First-principles data

FeTm2Ge3 in Pnma, no. 62 by PBE → a 6.154 Å, b-axis length 4.311 Å, unit-cell edge length c 17.08 Å
GaAl5As6 in Pmm2, -1.5% biaxial strain in the (001) plane by PBE → hole effective mass (harmonic mean over directions) 0.205 m0, E_strain 3.700 meV per atom, average in-plane normal stress (+ tensile, − compressive) -1.683 GPa
WPbSi2O8 in Imm2, at 5 GPa by revPBE → density of electronic states g(E) within roughly 0.4 eV on either side of the Fermi level 0.225 states/eV per atom
Ga2Co6Mn3Si in I4/mmm, no. 139 by PW91 (remark: doubtful: it includes the strain energy of another functional's geometry) → formation energy -0.28 eV/atom
Ta2VW3 in Cmmm by PBE → calculated band gap 0.00 eV
ZrMoTe4 in P2/m by rev-vdW-DF2 → volume 26.7 Å³ per atom
Bi4P in I4/mmm, no. 139 by PBE → ρ_calc 10.09 g/cc, average nearest-neighbor distance ⟨d_NN⟩ 3.208 Å, a 3.659 Å, unit-cell edge length c 21.31 Å, mean distance between the phosphorus site and the 8 closest atoms 3.066 Å
rock-salt TiN, -4.5% biaxial strain in the (001) plane, other dimensions held by revPBE → wavenumber of the lowest-lying optical phonon at the Brillouin zone centre (negative if imaginary) 486.2 1/cm
HfZrO4 in P-4m2, no. 115, -1% biaxial strain in the (001) plane by PBE → wavenumber of the lowest-lying optical phonon at the Brillouin zone centre (negative if imaginary) 85.11 1/cm
Ga2MnLa in P4/mmm, no. 123 by PBE → magnetic moment 0.77 μ_B/atom
ZrTa2HfSi4 in Pmm2, no. 25 by r2SCAN → a 3.041 Å, b-axis length 8.506 Å, unit-cell edge length c 5.220 Å, ρ_calc 9.148 g/cc, average nearest-neighbor distance ⟨d_NN⟩ 2.719 Å, smallest first-neighbour distance of silicon 2.683 Å
Bi2Au4Ba in R-3m, no. 166, +2% biaxial strain in the (0001) plane by PBE → a 5.029 Å, unit-cell edge length c 27.43 Å, ρ_calc 11.14 g/cc, average nearest-neighbor distance ⟨d_NN⟩ 3.004 Å, smallest first-neighbour distance of bismuth 2.881 Å, longest Bi–neighbour distance in the first coordination sphere 3.022 Å
NiCoFe in Imm2, no. 44, -1% uniaxial strain along [100] by MEAM (force field) → E_strain 0.706 meV per atom, uniaxial stress σ (positive in tension) -2.034 GPa
CuCoBa2O6 in P-3m1, no. 164, -3% uniaxial strain along [0001] by CHGNet 0.3.0 (machine-learned potential) → E_strain 3.969 meV per atom, uniaxial stress σ (positive in tension) -3.129 GPa
Zn2HgCdSe4 in P3m1, no. 156 by PET-OMAD-S (machine-learned potential) → B_0 55 GPa
zinc-blende BP in F-43m, +2.4% biaxial strain in the (110) plane by PBEsol → ε_s 9.5 [experimental value: unstrained BP (F-43m): static permittivity 11]